crystal, symmetry, case, theory, remark, computed minimum direct band gap [eV], lab value
tetragonal InGaN2, "P-4m2, #115", -, WC, doubtful: the gap is so narrow that the bands may be crossed or inverted, 0.127, "In0.5Ga0.5N (alloy, wurtzite, P63mc): band gap = 1.75 eV (film, 295 K, optical absorption)"
monoclinic SiGeO4, "P21/c, #14", +2.25% biaxial strain in the (001) plane, mBJ, -, 4.571, -